First-principles data

Formula, Symmetry, Case, Method, Remark, Result, measured
CdBH5, C2/c, under biaxial strain of -0.5% in the (001) plane, DFT (PBEsol), -, volume per atom 9.5 Å³/atom, -
Y2IrPd3, R-3m, P = 4 GPa, r²SCAN+SOC, -, D(E) averaged from about 0.2 eV below to about 0.2 eV above E_F 0.738 states/eV per atom, -
NaHg, R-3m, -, DFT (r2SCAN), -, volume per atom 26.4 Å³/atom, NaHg (Cmcm): volume = 25.26 Å³/atom (diffraction)
CrRuP, Pnma, -, DFT (PBEsol), -, net magnetization 0.00 Bohr magnetons per atom, -
HfCoNiSi3, R3m, under biaxial strain of +1.5% in the (0001) plane, SCAN, -, computed E_gap 0.00 eV, -
Sn6SSe4Te, Cm, P = 4.5 GPa, DFT (PBEsol), -, volume per atom 24.8 Å³/atom, -
Co4Al3, I4/mmm, -, PET-OMat-S (machine-learned potential), without LO-TO splitting, highest-frequency Γ mode without LO–TO splitting 359 1/cm, -
ZrPd2NiGe2, P-4m2, -, AM05, -, D(E) averaged from about 0.2 eV below to about 0.2 eV above E_F 0.792 states/eV per atom, -
YPd4Cu2Si, R-3m, -, hybrid DFT (HSE06), doubtful: it includes the strain energy of another functional's geometry, ΔE_f -0.67 eV atom⁻¹, -
LaCo2SiN, Cmcm, on the lattice of LaMn2SiN, PBEsol+DMFT, -, largest persistent d-electron local moment in the paramagnet 0.600 μ_B; maximum equal-time d-shell moment 1.600 μ_B; quasiparticle mass renormalisation 1.901, -
C2N2Te2Se, Pnma, P = 1 GPa, r²SCAN+D4+SOC, -, directionally averaged hole effective mass (harmonic mean) 0.666 m0, -
La4PdO8, Cmmm, -, DFT (r2SCAN), -, ΔE_f -2.91 eV atom⁻¹, -
Sc5Co4Sb, P4/mmm, -, DFT (r2SCAN), doubtful, volume per atom 17.2 Å³/atom, -
RaCrF6, R-3m, -, hybrid DFT (HSE06), -, largest local magnetic moment (spin contribution) 2.011 μ_B, -
CsInBiH, P3m1, "(0001) plane strained biaxially by +2%, remaining dimensions unchanged", sX-LDA, doubtful: the gap is so narrow that the bands may be crossed or inverted, computed min. direct gap 0.019 eV, -
V5Se4, I4/m, P = 12 GPa, OFR2, -, D(E) averaged from about 0.2 eV below to about 0.2 eV above E_F 0.634 states/eV per atom, -
CoCu4Al2, R-3m, -, EAM (force field), doubtful: it relaxed to a cell whose proportions differ from the given one's by over 8%, Hill shear modulus 26.69 GPa; Hill Young's modulus E_H 72.79 GPa; C11 126.1 GPa; C12 65.92 GPa; C13 60.81 GPa; C33 182.5 GPa, -
Cu2HgSnS2Se2, P1, P = 4 GPa, DFT (PBEsol), -, optical reflectivity at a wavelength of 589 nm 33.02 %; refractive index n (λ = 589 nm) 3.272; extinction coefficient at 589 nm 1.136; refractive index n (λ = 193 nm) 1.956; extinction coefficient at 193 nm 1.924, -
HfNi2Al5, I4/mmm, under biaxial strain of -4.5% in the (001) plane, DFT (r2SCAN), -, lattice constant a 3.799 Å; cell length c 14.89 Å; density ρ 6.658 g/cm³; nearest-neighbor distance averaged over all atoms 2.473 Å; smallest first-neighbour distance of nickel 2.401 Å; distance from nickel to the furthest atom in its first coordination sphere 2.692 Å, -
Ge4SeF6, R3, -, hybrid DFT (HSE06), -, computed min. direct gap 3.520 eV, -
In6AsSb5, Pmmm, -, DFT (PBEsol), -, computed E_gap 0.00 eV, -
Cd4SSe2Te, P4/mmm, -, DFT (PBEsol), -, volume per atom 23.0 Å³/atom, -
CaInSeS, R3m, -, hybrid DFT (HSE06), -, D(E) averaged from about 0.2 eV below to about 0.2 eV above E_F 0.568 states/eV per atom; average electron speed at the Fermi level 3.285 10⁵ m/s, -
Ba2ScN4, I4/mmm, -, TM, -, volume per atom 17.8 Å³/atom, -
Hf2Si3C5, I-4m2, -, MACE-MPA-0 (machine-learned potential), -, C44 37.05 GPa; ν_VRH 0.381; longitudinal sound velocity v_l (polycrystalline) 6.000 km/s; transverse sound velocity v_t of the polycrystalline aggregate 2.634 km/s; θ_D^el 381.4 K, -
silicon dioxide, I4_1/amd, -1% uniaxial strain parallel to [100], DFT (r2SCAN), -, volume per atom 19.9 Å³/atom, unstrained SiO2 (P3221): volume = 12.56 Å³/atom (diffraction)
Ta3Ir4Ag, P4/mmm, -, MACE-MPA-0 (machine-learned potential), -, Hill shear modulus 74.46 GPa; Hill Young's modulus E_H 199.5 GPa; C11 341.2 GPa; C12 125.6 GPa; C13 157.7 GPa; C33 301.0 GPa, -
Sn4S3Se, Amm2, P = 3 GPa, PBE0, -, computed min. direct gap 1.468 eV, "SnS0.75Se0.25 (alloy, orthorhombic, Pnma): smallest direct gap = 1.2 eV (film, UV-Vis transmission)"
Ti2MnAu9, P4/mmm, -, DFT (PBEsol), -, lowest zone-centre optic mode frequency (negative when imaginary) 28.18 1/cm, -
FePdCu2, I-4m2, -, DFT (PBEsol), -, volume per atom 12.3 Å³/atom, -
WSi2C3, Cmc21, -, DFT (r2SCAN), -, D(E) averaged from about 0.4 eV below to about 0.4 eV above E_F 0.225 states/eV per atom, -
AgBC4N4, P-43m, at 3 GPa, DFT (PBEsol), doubtful, directionally averaged hole effective mass (harmonic mean) 3.296 m0, -